Calculated properties

SrSbNO2 [I4/mcm] by DFT (LDA) → volume 13.0 Å³ per atom
ordered Si0.5Ge0.5 [No. 156] by DFT-PBE → volume 22.1 Å³ per atom
Li6SiTe [Pmmm] by DFT-PBEsol → volume 24.6 Å³ per atom
Cu3Ba2YO7 [No. 47], under biaxial strain of +0.5% in the (001) plane by DFT-r2SCAN → volume 13.3 Å³ per atom [experiment: unstrained Cu3Ba2YO7 (Pmmm): volume 13.24 Å³/atom (diffraction)]
AlGaIn2N4 [No. 8] by PET-OMat-S+D3(BJ) (machine-learned potential) → volume 13.3 Å³ per atom
VTlCs2O4 [No. 11] by PBE+U → volume 24.2 Å³ per atom
alpha-Bi, under biaxial strain of -1% in the (0001) plane by DFT (LDA) → volume 33.2 Å³ per atom [experiment: unstrained Bi (R-3m): volume 35.39 Å³/atom (diffraction)]
FeMnTe2 [No. 164], under biaxial strain of +0.5% in the (0001) plane by MACE-MPA-0 (machine-learned potential) → volume 20.9 Å³ per atom
Ni2Lu3Si3 [No. 63] by DFT-PBE → volume 17.2 Å³ per atom
Ti2SrBaO6 [No. 123] by DFT-PBE → volume 12.7 Å³ per atom
LaMn4Al8 [I4/mmm], -2.25% biaxial strain in the (001) plane by MACE-MPA-0 (machine-learned potential) → volume 15.1 Å³ per atom
Al2NiCo [No. 123], under biaxial strain of -3.6% in the (110) plane by SevenNet-0 (machine-learned potential) → volume 11.7 Å³ per atom
Co4GeSi3 [R3], -1% uniaxial strain along [1-100] by MACE-MPA-0 (machine-learned potential) → volume 11.1 Å³ per atom
NiPtGeSi [No. 26] by DFT-PBE → volume 14.6 Å³ per atom
ZnCdO2 [Cm], +1% biaxial strain in the (010) plane by PET-OMAD-S (machine-learned potential) → volume 13.9 Å³ per atom
ScSbSeTe2 [P21/m], -4.5% biaxial strain in the (001) plane by PET-OMAD-S+D3(BJ) (machine-learned potential) → volume 25.8 Å³ per atom
Pb4S2SeTe [C2/m] by DFT (LDA) → volume 27.8 Å³ per atom
TaZrC [No. 160] by RPBE → volume 15.7 Å³ per atom
Cd2AsCl [No. 166], at a pressure of 4 GPa by PET-OMat-S (machine-learned potential) → volume 22.7 Å³ per atom
Hg5S3SeTe [No. 160], under biaxial strain of -4.5% in the (0001) plane by DFT-PBEsol → volume 26.6 Å³ per atom
ordered RuCl0.5Br2.5 [No. 38], uniaxial [100] strain of -1% by PBE+D3(BJ) → volume 25.3 Å³ per atom
AlFeBi2O6 [No. 146] by PET-OMat-S (machine-learned potential) → volume 12.1 Å³ per atom
TiSb [No. 194], wurtzite starting geometry by DFT-r2SCAN → volume 26.8 Å³ per atom [experiment: volume 22.91 Å³/atom (diffraction)]
ordered SnS1.5Te0.5 [No. 166] by PET-OMAD-S (machine-learned potential) → volume 25.1 Å³ per atom